First-principles data

intermetallic Y<sub>3</sub>Pd<sub>4</sub> in R-3, external pressure of 4 GPa
functional: PET-OMAD-S (machine-learned potential)
volume: 19.2 Å³ per atom

SbTaSe<sub>4</sub> in P-6m2, (0001) in-plane biaxial strain of -3%
functional: rev-vdW-DF2
volume: 23.7 Å³ per atom

Magnéli phase V<sub>5</sub>O<sub>9</sub> in P-1, (001) in-plane biaxial strain of +2.4%
functional: PET-OMat-S (machine-learned potential)
volume: 11.0 Å³ per atom
lab value: unstrained V5O9 (P-1): volume 10.00 Å³/atom (diffraction)

B2 HfPt
functional: DFT-PBE
volume: 18.4 Å³ per atom
lab value: volume 16.85 Å³/atom (diffraction)

ordered Sc<sub>0.75</sub>Al<sub>0.25</sub>N in P-43m, uniaxially strained by +1.5% along [110]
functional: DFT-r2SCAN
volume: 13.5 Å³ per atom

HfTi<sub>3</sub>AlN<sub>3</sub> (hafnium titanium aluminum nitride) in P-6m2
functional: rVV10
volume: 12.2 Å³ per atom

ordered GeS<sub>0.5</sub>Te<sub>0.5</sub> in Cm, uniaxially strained by -2.4% along [100]
functional: SevenNet-0 (machine-learned potential)
remark: doubtful: it relaxed to a cell whose proportions differ from the given one's by over 8%
volume: 26.2 Å³ per atom

Re<sub>4</sub>S<sub>3</sub>Se<sub>2</sub>Te<sub>3</sub> in P3m1
functional: PBE+D3(BJ)
volume: 19.8 Å³ per atom

RbLaAsCl in R3m
functional: SevenNet-0 (machine-learned potential)
volume: 34.3 Å³ per atom

La<sub>2</sub>RuTiO<sub>6</sub> (lanthanum ruthenium titanium oxide) in Fm-3m
functional: DFT (LDA)
volume: 11.7 Å³ per atom

cubic ScN
functional: SevenNet-0 (machine-learned potential)
volume: 11.5 Å³ per atom
lab value: volume 11.39 Å³/atom (diffraction)

delta-Al<sub>3</sub>Pd<sub>2</sub>
functional: EAM (force field)
volume: 17.7 Å³ per atom

PbBi2HfO6 in Pmm2
functional: DFT-PBEsol
volume: 17.0 Å³ per atom

TiSnO<sub>4</sub> (titanium tin oxide) in Pnc2
functional: DFT-PBEsol
volume: 11.3 Å³ per atom

Sn<sub>2</sub>SiGe<sub>3</sub> in P3m1
functional: GFN1-xTB (tight binding)
volume: 26.5 Å³ per atom

HfZrTi<sub>2</sub>Si<sub>4</sub> (hafnium zirconium titanium silicide) in Pm
functional: DFT-PBEsol
volume: 15.9 Å³ per atom

SnSi<sub>5</sub>C<sub>6</sub> in Cm
functional: DFT-PBE
volume: 11.3 Å³ per atom

MgNiTi<sub>2</sub>O<sub>6</sub> (magnesium nickel titanium oxide) in R3, external pressure of 7.5 GPa
functional: DFT-PBEsol
volume: 9.6 Å³ per atom

SnMoSe<sub>4</sub> (tin molybdenum selenide) in P-3m1, external pressure of 1 GPa
functional: PBE+D3(BJ)
volume: 21.6 Å³ per atom

Al<sub>3</sub>PAs<sub>2</sub> in Imm2, uniaxially strained by -1% along [010]
functional: GFN1-xTB (tight binding)
volume: 21.4 Å³ per atom

intermetallic Pt<sub>3</sub>Fe in P4/mmm, uniaxially strained by +1.6% along [100]
functional: MEAM (force field)
volume: 14.2 Å³ per atom
lab value: unstrained Pt3Fe (Pm-3m): volume 14.42 Å³/atom (diffraction)

rock-salt HfN in Fm-3m, +3.6% biaxial strain in the (111) plane
functional: PET-OMat-S (machine-learned potential)
volume: 12.1 Å³ per atom
lab value: unstrained HfN (Fm-3m): volume 11.53 Å³/atom (diffraction)

GaIn<sub>2</sub>As<sub>3</sub> (gallium indium arsenide) in P3m1
functional: DFT-PBEsol
volume: 26.4 Å³ per atom

TaNbCo6 in P4/mmm
functional: DFT-PBEsol
volume: 11.5 Å³ per atom